First-principles data

1. ZnLu2Si2 (space group Immm): GGA-PBEsol Debye temperature (elastic) 344.1 K
2. Fe13Ge3 (space group Pm-3m), -1.5% [111] uniaxial strain: HSE12s theoretical VBM–CBM gap 0.00 eV
3. Be2Si2P3As (space group Fmm2), P1-ordered, unlike-pair fraction 67%: PBEsol+D3(BJ) (remark: doubtful: it includes the strain energy of another functional's geometry) energy difference ΔE with respect to the C2 ordered configuration 8.608 meV atom⁻¹
4. Hg2GeTe4 (space group I-42m): r²SCAN theoretical Eg^dir 0.755 eV; vs experiment: Hg2GeTe4 (I-4): band gap = 0.4 eV (polycrystal, Goldsmid-Sharp estimate from the measured Seebeck maximum)
5. Nb2SiC (space group P63/mmc): r²SCAN-L N(E) within ~0.2 eV of EF 0.351 states/eV per atom
6. KGaBr6 (space group P1), -3% uniaxial strain along [001]: r²SCAN theoretical Eg^dir 2.490 eV
7. CuCo4Ti (space group F-43m): SevenNet-l3i5 (machine-learned potential) frequency of the lowest Γ-point optical mode (negative values denote imaginary frequencies) 37.67 cm-1
8. Ba2PtNiO6 (space group Fm-3m): DFT-LDA N(E) within ~0.2 eV of EF 1.187 states/eV per atom, largest local spin magnetic moment μ_spin 0.000 Bohr magnetons, spin polarisation of the electronic states near the Fermi level -58.54 %
9. Cu2HgFrS2 (space group C2/m): HSE theoretical VBM–CBM gap 0.00 eV
10. Ga2Co4FeMn (space group R-3m), R-3m-ordered, unlike-pair fraction 50%: r²SCAN+rVV10 net spin moment 1.26 μ_B/atom
11. C16H6F4N2O2 (space group P21/c): r²SCAN+D3(BJ) shortest bond length from C to its first coordination sphere 1.080 angstrom, maximum first-shell C–neighbour separation r_max 1.485 angstrom
12. Rb2CsNbO4 (space group Aem2): vdW-DF2 effective mass of electrons 0.55 mₑ
13. NiRbCsF5 (space group Imm2): GGA-PBEsol ΔEf -2.22 eV/atom
14. Mg2MoO5 (space group Cmcm): HSE optical absorption threshold at 10 per micron 4.103 eV, reflectance at 589 nm 14.20 %, n(589 nm) 2.209, 589 nm extinction coefficient 0.000, n(193 nm) 1.500, 193 nm extinction coefficient 0.949
15. ScCuBe2Te4 (space group I-42m), in the Be2CuGaTe4 lattice: r²SCAN effective mass of electrons 0.45 mₑ
16. B5P2AsSb2 (space group R3m): HLE17 theoretical Eg^dir 1.398 eV